{"compound": "Sr8Ru15As16", "space_group": "P-4m2, tetragonal", "method": "DFT (r2SCAN)", "B0 [GPa]": 80}
{"compound": "Ti3P-type Nb3Si", "method": "DFT (r2SCAN)", "B0 [GPa]": 190}
{"compound": "Mo5ReAsTe7", "space_group": "P-1", "method": "DFT (r2SCAN)", "B0 [GPa]": 38}
{"compound": "ZrPdZn", "space_group": "P63/mmc", "method": "DFT (r2SCAN)", "B0 [GPa]": 135}
{"compound": "ordered Zr0.5Ti0.5N", "space_group": "R-3m, rhombohedral", "method": "DFT (r2SCAN)", "B0 [GPa]": 270}
{"compound": "Zr2TiO6", "space_group": "P42/mnm, tetragonal", "method": "DFT (r2SCAN)", "B0 [GPa]": 220}
{"compound": "Ru10Ir17", "space_group": "F-43m, cubic", "method": "DFT (r2SCAN)", "B0 [GPa]": 362}
{"compound": "CuAlSiTe4", "space_group": "Pc, monoclinic", "method": "r2SCAN+rVV10", "B0 [GPa]": 39}
{"compound": "Nd2CdTe4", "space_group": "Fd-3m, cubic", "method": "DFT (r2SCAN)", "B0 [GPa]": 42}
{"compound": "titanium cobalt antimonide (TiCoSb)", "space_group": "P-62m, hexagonal", "method": "DFT (r2SCAN)", "B0 [GPa]": 141}
{"compound": "LuHf2Pt3Sn2Bi", "space_group": "Imm2, orthorhombic", "method": "DFT (r2SCAN)", "B0 [GPa]": 133}
{"compound": "KLaBiScO6", "space_group": "Pc, monoclinic", "method": "DFT (r2SCAN)", "B0 [GPa]": 139}
{"compound": "Bi24V2O41", "space_group": "P222", "method": "DFT (r2SCAN)", "B0 [GPa]": 56}
{"compound": "LaThB4C2", "space_group": "Pbam, orthorhombic", "method": "DFT (r2SCAN)", "B0 [GPa]": 173}
{"compound": "Li3Zr2Ir4Te12", "space_group": "P2/m, monoclinic", "method": "r2SCAN+D4", "B0 [GPa]": 51}
{"compound": "Ti2Nb2C3", "space_group": "C2/m, monoclinic", "method": "DFT (r2SCAN)", "B0 [GPa]": 220}
{"compound": "NaBiTeSe", "space_group": "R3m", "method": "r2SCAN+rVV10", "B0 [GPa]": 36}
{"compound": "niobium phosphide (NbP)", "space_group": "P63/mmc, hexagonal", "method": "DFT (r2SCAN)", "B0 [GPa]": 190, "lab value": "NbP (I41md): bulk modulus = 207 GPa (synchrotron XRD in a diamond anvil cell)"}
{"compound": "MgPdAl6V8O32", "space_group": "R3, rhombohedral", "method": "r2SCAN+rVV10", "B0 [GPa]": 62}
{"compound": "Pb3Ru3O10", "space_group": "I41/amd, tetragonal", "method": "DFT (r2SCAN)", "B0 [GPa]": 149}
{"compound": "Ca4Y2GeSe5", "space_group": "C2/m, monoclinic", "method": "DFT (r2SCAN)", "B0 [GPa]": 55}
{"compound": "YCuThTe4", "space_group": "P2/m, monoclinic", "method": "r2SCAN+D4", "B0 [GPa]": 27}
{"compound": "Cs4Rb10Si4Te3F24", "space_group": "R-3m, rhombohedral", "method": "DFT (r2SCAN)", "B0 [GPa]": 16}
{"compound": "BaLa4As2Se2S", "space_group": "I4/mmm, tetragonal", "method": "r2SCAN+rVV10", "B0 [GPa]": 67}
{"compound": "SrCo2Al9", "space_group": "P6/mmm, hexagonal", "method": "DFT (r2SCAN)", "B0 [GPa]": 91}
{"compound": "Na2ScInS4", "space_group": "R-3m, rhombohedral", "method": "DFT (r2SCAN)", "B0 [GPa]": 55}
{"compound": "Ta2Ge2C", "space_group": "P63/mmc, hexagonal", "method": "DFT (r2SCAN)", "B0 [GPa]": 170}
{"compound": "Zr10ON10", "space_group": "P3m1, trigonal", "method": "DFT (r2SCAN)", "B0 [GPa]": 183}
{"compound": "KHf2As3", "space_group": "P-3m1, trigonal", "method": "r2SCAN+rVV10", "B0 [GPa]": 64}
{"compound": "CaYNiGa2Si", "space_group": "I-4m2, tetragonal", "method": "DFT (r2SCAN)", "B0 [GPa]": 75}
{"compound": "CuS", "space_group": "R-3m", "method": "DFT (r2SCAN)", "B0 [GPa]": 50}
{"compound": "NaAl7ON7H", "space_group": "C2/m, monoclinic", "method": "DFT (r2SCAN)", "B0 [GPa]": 140}